First-principles data

We ran DFT-PBEsol on IrCo₂Ga₃ [P4/mmm, no. 123] and found that its unit-cell edge length a is 2.925 Å, its c-axis lattice parameter is 8.603 Å, its mass per unit volume is 11.72 g/cm3, its avg. NN distance rNN is 2.493 Å, its smallest first-neighbour distance of gallium is 2.469 Å and its largest Ga–ligand distance in the first coordination shell is 3.154 Å.
When RbLiSe [F-43m, no. 216] is calculated with DFT-r2SCAN, the unit-cell edge length a is 7.368 Å, the mass per unit volume is 2.846 g/cm3 and the avg. NN distance rNN is 3.190 Å.
When In₂GaAlSe₆ [R3, no. 146] (uniaxially strained by +3% along [0001]) is calculated with DFT-PBE, the unit-cell edge length a is 6.704 Å, the c-axis lattice parameter is 18.90 Å, the mass per unit volume is 5.418 g/cm3, the avg. NN distance rNN is 2.620 Å, the smallest first-neighbour distance of indium is 2.712 Å and the largest In–ligand distance in the first coordination shell is 2.956 Å.
We ran DFT-PBEsol on RhPd [P4/mmm, no. 123] (uniaxially strained by -2.4% along [110]) and found that its unit-cell edge length a is 2.691 Å, its c-axis lattice parameter is 3.848 Å, its mass per unit volume is 12.48 g/cm3, its avg. NN distance rNN is 2.685 Å, its smallest first-neighbour distance of rhodium is 2.685 Å and its largest Rh–ligand distance in the first coordination shell is 2.726 Å.
When Sn₂GePb₅ [P3m1, no. 156] (uniaxially strained by -0.75% along [0001]) is calculated with DFT-PBEsol, the unit-cell edge length a is 4.717 Å, the c-axis lattice parameter is 30.71 Å, the mass per unit volume is 7.554 g/cm3, the avg. NN distance rNN is 2.845 Å, the smallest first-neighbour distance of germanium is 2.747 Å and the largest Ge–ligand distance in the first coordination shell is 2.811 Å.
We ran DFT-PBEsol on Cd2STe [P3m1] (+1% biaxial strain in the (0001) plane) and found that its unit-cell edge length a is 4.390 Å, its c-axis lattice parameter is 7.080 Å, its mass per unit volume is 5.404 g/cm3, its avg. NN distance rNN is 2.604 Å, its smallest first-neighbour distance of tellurium is 2.761 Å and its largest Te–ligand distance in the first coordination shell is 2.816 Å.
We ran DFT-PBE on artroeite (H₂PbAlO₂F₃) (ε_biax = +1.2% in the (001) plane) and found that its unit-cell edge length a is 5.108 Å, its b-axis lattice constant is 6.551 Å, its c-axis lattice parameter is 6.892 Å, its mass per unit volume is 5.112 g/cm3, its avg. NN distance rNN is 1.502 Å and its smallest first-neighbour distance of oxygen is 0.981 Å. Measurements on H2PbAlO2F3 (P-1) find a = 6.27, b = 6.821, c = 5.057 Å (X-ray diffraction, on the paper's own axes). Measurements on unstrained H2PbAlO2F3 (artroeite, P-1) find a density of 5.36 g/cm³ (single crystal, specific gravity).
When InTe₃ [R3m, no. 160] is calculated with DFT-PBEsol, the unit-cell edge length a is 4.115 Å, the c-axis lattice parameter is 24.00 Å, the mass per unit volume is 7.042 g/cm3 and the avg. NN distance rNN is 3.034 Å.
When HfTi₃O₈ [Pmmm, no. 47] (uniaxially strained by +0.8% along [010]) is calculated with DFT-r2SCAN, the unit-cell edge length a is 3.024 Å, the b-axis lattice constant is 6.626 Å, the c-axis lattice parameter is 6.600 Å, the mass per unit volume is 5.651 g/cm3, the avg. NN distance rNN is 1.974 Å and the smallest first-neighbour distance of titanium is 1.952 Å.
When Mg₂In₂O₅ [P6₃/mmc, no. 194] (ε_biax = +1% in the (11-20) plane) is calculated with DFT-r2SCAN, the unit-cell edge length a is 3.465 Å, the c-axis lattice parameter is 22.88 Å, the mass per unit volume is 5.053 g/cm3, the avg. NN distance rNN is 2.023 Å, the smallest first-neighbour distance of indium is 1.989 Å and the largest In–ligand distance in the first coordination shell is 2.272 Å.
When FeCoPdNi [Pmmm] is calculated with DFT-PBEsol, the unit-cell edge length a is 3.567 Å, the b-axis lattice constant is 3.585 Å, the c-axis lattice parameter is 3.691 Å, the mass per unit volume is 9.850 g/cm3 and the avg. NN distance rNN is 2.528 Å.
When La₂PbHfO₆ [R-3, no. 148] is calculated with DFT-r2SCAN, the unit-cell edge length a is 6.179 Å, the c-axis lattice parameter is 14.68 Å, the mass per unit volume is 7.793 g/cm3, the avg. NN distance rNN is 2.188 Å, the smallest first-neighbour distance of oxygen is 2.091 Å and the largest O–ligand distance in the first coordination shell is 2.091 Å.
When NaBiTi2O6 [P4mm] is calculated with DFT-PBE, the unit-cell edge length a is 5.365 Å, the c-axis lattice parameter is 4.629 Å, the mass per unit volume is 5.279 g/cm3 and the avg. NN distance rNN is 1.959 Å. Measurements on Na0.5Bi0.5TiO3 (alloy, rhombohedral perovskite, R3c) find a density of 6.01 g/cm³ (ceramic, X-ray density, powder XRD Rietveld).
When monoclinic HfO2 [P21/c] (at 6 GPa) is calculated with DFT-PBEsol, the unit-cell edge length a is 5.003 Å, the b-axis lattice constant is 5.153 Å, the c-axis lattice parameter is 5.138 Å, the mass per unit volume is 10.68 g/cm3, the avg. NN distance rNN is 2.049 Å and the smallest first-neighbour distance of oxygen is 2.020 Å. Measurements on HfO2 (P21/c) find a = 5.117, b = 5.175, c = 5.291 Å (on the paper's own axes). Measurements on HfO2 (monoclinic, baddeleyite type, P21/c) at ambient pressure find a density of 10.108 g/cm³ (298 K, X-ray density).
When Sr₂TiSnO₆ [I4/m, no. 87] is calculated with DFT-PBEsol, the unit-cell edge length a is 5.577 Å, the c-axis lattice parameter is 8.024 Å, the mass per unit volume is 5.825 g/cm3 and the avg. NN distance rNN is 2.089 Å.
We ran DFT-r2SCAN on ZrTa₄C₅ [C2/m, no. 12] (ε_biax = +0.8% in the (001) plane) and found that its unit-cell edge length a is 10.65 Å, its b-axis lattice constant is 3.210 Å, its c-axis lattice parameter is 7.792 Å, its mass per unit volume is 12.55 g/cm3, its avg. NN distance rNN is 2.228 Å and its smallest first-neighbour distance of zirconium is 2.293 Å.
When MgZn5O6 [Cm] (-0.75% biaxial strain in the (001) plane) is calculated with DFT-PBE, the unit-cell edge length a is 11.90 Å, the b-axis lattice constant is 3.269 Å, the c-axis lattice parameter is 7.820 Å, the mass per unit volume is 5.038 g/cm3, the avg. NN distance rNN is 1.992 Å and the smallest first-neighbour distance of oxygen is 1.975 Å.
When YLu₂ScO₆ [R3, no. 146] is calculated with DFT-r2SCAN, the unit-cell edge length a is 5.652 Å, the c-axis lattice parameter is 15.46 Å, the mass per unit volume is 6.751 g/cm3, the avg. NN distance rNN is 2.152 Å, the smallest first-neighbour distance of yttrium is 2.188 Å and the largest Y–ligand distance in the first coordination shell is 2.424 Å.
When Hg₄Zn₄S₃Te₅ [P3m1, no. 156] (uniaxially strained by +2.4% along [1-100]) is calculated with DFT-PBEsol, the unit-cell edge length a is 4.324 Å, the c-axis lattice parameter is 28.12 Å, the mass per unit volume is 6.676 g/cm3, the avg. NN distance rNN is 2.556 Å, the smallest first-neighbour distance of mercury is 2.518 Å and the largest Hg–ligand distance in the first coordination shell is 2.805 Å.
We ran DFT-r2SCAN on MoPt2-type VPt₂ (ε_biax = +1.2% in the (100) plane) and found that its unit-cell edge length a is 2.706 Å, its b-axis lattice constant is 3.839 Å, its c-axis lattice parameter is 8.483 Å, its mass per unit volume is 16.62 g/cm3, its avg. NN distance rNN is 2.706 Å and its smallest first-neighbour distance of vanadium is 2.706 Å. Measurements on VPt2 (Immm) find a = 2.724, b = 8.302 Å (X-ray powder diffraction, on the paper's own axes).
We ran DFT-PBE on La₂BiAl₃S₉ [Cmmm, no. 65] (P = 6 GPa) and found that its unit-cell edge length a is 6.456 Å, its b-axis lattice constant is 19.59 Å, its c-axis lattice parameter is 4.558 Å, its mass per unit volume is 4.933 g/cm3, its avg. NN distance rNN is 2.431 Å and its mean bond length between the Bi site and its 12 nearest neighbours is 3.198 Å.
When InAl₂GaPAs₃ [Pm, no. 6] (ε_biax = +0.5% in the (001) plane) is calculated with DFT-PBEsol, the unit-cell edge length a is 5.724 Å, the b-axis lattice constant is 4.058 Å, the c-axis lattice parameter is 8.089 Å, the mass per unit volume is 4.367 g/cm3, the avg. NN distance rNN is 2.439 Å and the smallest first-neighbour distance of phosphorus is 2.366 Å.
When AlBN2 [P3m1] (at 8 GPa) is calculated with DFT-PBEsol, the unit-cell edge length a is 2.819 Å, the c-axis lattice parameter is 4.633 Å, the mass per unit volume is 3.426 g/cm3, the avg. NN distance rNN is 1.628 Å, the smallest first-neighbour distance of aluminum is 1.786 Å and the largest Al–ligand distance in the first coordination shell is 1.872 Å.
We ran DFT-PBE on Y2Sc2AlIn3N8 [P2] (-1.5% uniaxial strain along [001]) and found that its unit-cell edge length a is 5.657 Å, its b-axis lattice constant is 6.673 Å, its c-axis lattice parameter is 5.597 Å, its mass per unit volume is 6.214 g/cm3, its avg. NN distance rNN is 2.227 Å and its smallest first-neighbour distance of scandium is 2.219 Å.